Crystal & Space group & System & Theory & Remark & Result & measured \\
\hline
2H-PbI2 & P-3m1 & sheet, 1 layer & HSE06@PBE & - & computed VBM–CBM gap 3.26 eV & bulk PbI2 (P-3m1): band gap 2.3 eV \\
ZrSiC2 & P63mc & (11-20) surface, 4.9 Å film & PBE & doubtful: it includes the strain energy of another functional's geometry & surface formation energy 1.49 J/m2 & - \\
Sb2SeTe2 & R3m & - & LDA & - & computed VBM–CBM gap 0.18 eV & Sb2SeTe2 (alloy, R-3m): band gap 0.24 eV (300 K, infrared transmission) \\
CuPt-ordered GaAs0.5Sb0.5(11-20) slab & R3m & 6.2 Å thick film & PBEsol & - & surface formation energy 0.60 J/m2 & - \\